Calculated properties

HSE06 predicts that YSi<sub>9</sub>O<sub>2</sub> (No. 164) has a theoretical electronic band gap of 1.14 eV. r²SCAN predicts that WBeC2 (I-42d) has a formation energy per atom of 0.49 eV per atom. r²SCAN predicts that YZr<sub>2</sub>Co<sub>2</sub>NiSb<sub>3</sub> (No. 44) has a lattice thermal conductivity along the a axis at room temperature from the Boltzmann transport equation with r2SCAN of 12.41 W/(m·K), a component of the lattice thermal conductivity tensor along b at room temperature (DFT-r2SCAN, BTE) of 9.86 W/(m·K), a r2SCAN BTE lattice thermal conductivity along c at room temperature of 12.34 W/(m·K), a phonon mean free path at 50% cumulative lattice thermal conductivity at room temperature (BTE, r2SCAN) of 29.3 nm, an average LTC at room temperature excluding isotope scattering, from r2SCAN Boltzmann transport calculations of 11.81 W/(m·K) and a four-phonon contribution to the total scattering rate of heat-carrying phonons at room temperature (BTE, r2SCAN) of 4.9 %. r²SCAN gives Li3Al4AsS6 (R3) (temperature: 300) a largest principal value of the r2SCAN BTE lattice thermal conductivity tensor at room temperature of 19.38 W/(m·K), an average LTC at room temperature excluding isotope scattering, from r2SCAN Boltzmann transport calculations of 19.45 W/(m·K), a four-phonon contribution to the total scattering rate of heat-carrying phonons at room temperature (BTE, r2SCAN) of 8.6 %, a phonon mean free path at 50% cumulative lattice thermal conductivity at room temperature (BTE, r2SCAN) of 238.7 nm, a lattice thermal conductivity along the a axis at room temperature from the Boltzmann transport equation with r2SCAN of 19.38 W/(m·K) and a component of the lattice thermal conductivity tensor along b at room temperature (DFT-r2SCAN, BTE) of 19.38 W/(m·K). r2SCAN+rVV10 gives In<sub>3</sub>AsS<sub>3</sub> (No. 8) a magnetic moment per atom of 0.00 Bohr magnetons per atom. r²SCAN predicts that MnAg<sub>3</sub> (No. 65) has a magnetic moment per atom of 0.00 Bohr magnetons per atom. HSE06 predicts that CaBeSiO<sub>4</sub> (No. 9) has a theoretical minimum direct energy gap of 6.87 eV. r²SCAN predicts that Ra<sub>3</sub>GaN<sub>3</sub> (No. 62) has a shear elastic modulus of 14 GPa and a Young's modulus E of 36 GPa. HSE06+D3 predicts that BaCd<sub>2</sub>As<sub>2</sub> (No. 62) has a magnetic moment per atom of 0.00 Bohr magnetons per atom. r²SCAN predicts that NbTcGa2Al8 (P312) has a bulk modulus B of 125 GPa. r²SCAN predicts that Mg<sub>2</sub>Hf<sub>3</sub>N<sub>5</sub> (No. 166) has a bulk resistivity at room temperature of 104.8 micro-ohm cm. r2SCAN+rVV10 gives TeSeO<sub>4</sub> (No. 26) a volume of 14.2 Å³/atom. Measurements on TeSeO4 (P1) find a volume of 15.14 Å³/atom (diffraction). r2SCAN+rVV10 gives a (001)-oriented La<sub>3</sub>YIn<sub>4</sub>Bi<sub>4</sub>Sb<sub>4</sub> surface (No. 6) a specific surface energy of 0.83 J m⁻². r2SCAN+rVV10 gives YOI (yttrium oxide iodide) (No. 129) a volume of 23.6 Å³/atom. r²SCAN predicts that Na<sub>2</sub>NiTiO<sub>4</sub> (No. 10) has a magnetic moment per atom of 0.00 Bohr magnetons per atom. r2SCANh gives MgWO<sub>4</sub> (magnesium tungsten oxide) (No. 12) a theoretical minimum direct energy gap of 5.75 eV, a theoretical E<sub>g</sub> (with SOC) of 5.69 eV, a density of 5.64 g/cm³ and an energy relative to the most stable decomposition products of 46 meV atom⁻¹. Experimentally, MgWO4 (P2/c) has a band gap of 4.95 eV (77 K, excitation threshold of thermally stimulated luminescence) and a density of 6.89 g/cm³. Experimentally, MgWO4 (wolframite, P2/c) has a band gap of 4.06 eV (direct, optical absorption).